Computed values

When Al3Y (hexagonal, high-temperature) is measured, the density is 3.6 g/cm³.
Task: estimate the r2SCAN result for L12 Al3Y.
Answer: mass per unit volume 3.70 g/cm3, decomposition energy (negative if stable) 31 meV per atom, cohesive energy 4.17 eV atom⁻¹ and electronic density of states at the Fermi level N(EF) 0.27 per eV per atom

Task: estimate the r2SCAN+rVV10 result for the (310) surface of GaCdCuS3 [C2221, orthorhombic].
Answer: specific surface energy 0.65 J m-2

As measured, MnBa2Te3 (Pnma) has a volume of 36.36 Å³/atom (diffraction).
Q: What does r2SCAN give for MnBa2Te3 [Pnma, orthorhombic]?
A: The atomic volume is 37.2 Å³/atom.

Q: What does r2SCANh, of the electrons alone, at long wavelengths give for Bi2Si3O9 [P63/m, hexagonal]?
A: The n_max − n_min is 0.050 and the index of refraction (n) is 1.811.

Q: What does r2SCAN+rVV10, with HSE06's ε∞ give for Mn2Sr2Sb2O [P63/mmc, hexagonal]?
A: The ω_max(Γ) with LO–TO splitting is 652 cm-1.

Q: What does r2SCAN+rVV10 give for AlGa2Te3 [C2/m, monoclinic]?
A: The mass per unit volume is 4.94 g/cm3, the decomposition energy (negative if stable) is 11 meV per atom and the cohesive energy is 3.31 eV atom⁻¹.

Q: What does r2SCAN+rVV10 give for CsZn4P3 [P4/mmm]?
A: The mass per unit volume is 4.82 g/cm3, the decomposition energy (negative if stable) is -50 meV per atom and the cohesive energy is 2.68 eV atom⁻¹.

Task: estimate the r2SCAN+U result for NiGeO3 [R-3, rhombohedral].
Answer: largest local moment 1.70 μB, magnetisation μ0M 0.00 T and energetic preference for ferromagnetism over the lowest-lying alternative ordering -3 meV per magnetic atom

When NiTe (P63/mmc) is measured, the density is 8.37 g/cm³ (NiAs type, powder, X-ray density) and the cohesive energy is 660 kJ/mol, or 3.42 eV per atom (heats of formation).
Task: estimate the r2SCAN+rVV10 result for NiAs-type NiTe [P63/mmc, hexagonal].
Answer: mass per unit volume 8.59 g/cm3, decomposition energy (negative if stable) 35 meV per atom, cohesive energy 3.88 eV atom⁻¹ and electronic density of states at the Fermi level N(EF) 0.65 per eV per atom

Q: What does r2SCAN+rVV10 give for RhBa [Cmcm, orthorhombic]?
A: The compression modulus is 42 GPa.

Task: estimate the r2SCAN+U with the gap of HSE06, with independent particles result for CuNaO2 [C2/m, monoclinic] (gap: HSE06, wavelength: 290, period: 80, width: 24, height: 119).
Answer: refractive index n of the film at 290 nm 2.97 and optical constant k of the film at 290 nm 1.42

Task: estimate the r2SCAN result for Sn3GaZr5 [P63/mcm, hexagonal].
Answer: compression modulus 115 GPa

Q: What does r2SCAN give for MoNb2Hf [Fm-3m, cubic]?
A: The shear modulus is 36 GPa and the elastic modulus is 102 GPa.

Task: estimate the r2SCAN result for Ta3GaN4 [Pm-3m, cubic].
Answer: formation energy from the elements -0.63 eV atom⁻¹

Q: What does a model fitted to full electron-phonon transport (PBEsol, on bands fitted to HSE06's) give for Zn2Al2S5 [C2] (carriers: electrons)?
A: The maximum n-type power factor is 8.7 μW/(cm K²).

Task: estimate the PBEsol-1/2 result for InMg2SbN4 [Pmn21, orthorhombic].
Answer: bandgap calculated with the PBEsol-1/2 method 2.82 eV

Task: estimate the r2SCAN, from the Fermi surface result for Th3P4-type La3Se4.
Answer: average plasma frequency 2.00 eV

Q: What does anisotropic Eliashberg theory in r2SCAN give for Zr3GeN [Cmcm]?
A: The Tc within anisotropic Migdal-Eliashberg theory at the r2SCAN level is 0.2 K.

In experiments on Zr2La2O7 (Fd-3m), the volume is 14.26 Å³/atom (diffraction).
Q: What does r2SCAN give for Zr2La2O7 [Fd-3m, cubic]?
A: The atomic volume is 14.4 Å³/atom.

Q: What does r2SCAN+rVV10 give for Ga2GeSe [I-42d, tetragonal]?
A: The formation energy from the elements is -0.34 eV atom⁻¹.

Task: estimate the r2SCAN result for Cd3AgSc4 [P4/mmm, tetragonal].
Answer: net spin moment 0.00 μB per atom

Q: What does r2SCAN give for AlZnAsS [R3m, rhombohedral]?
A: The atomic volume is 21.3 Å³/atom.

Task: estimate the r2SCANh result for BiGa2P [I-42d, tetragonal].
Answer: atomic volume 25.1 Å³/atom

Task: estimate the Boltzmann equation in the hybrid HSE06 result for Zn2SiO4-III.
Answer: coherence (tunnelling) conductivity normalised to total κL at 300 K (HSE06 + BTE) 1.76 %, highest-to-lowest directional ratio of lattice thermal conductivity κl at 300 K obtained by solving the BTE with HSE06 1.38, smallest principal value of the HSE06 BTE lattice thermal conductivity tensor at 300 K 11.09 W m⁻¹ K⁻¹, mean ratio of phonon linewidth to phonon frequency at 300 K from the Boltzmann equation with HSE06 force constants 1.23 % and κl,avg (HSE06, T = 300 K) 13.7 W m⁻¹ K⁻¹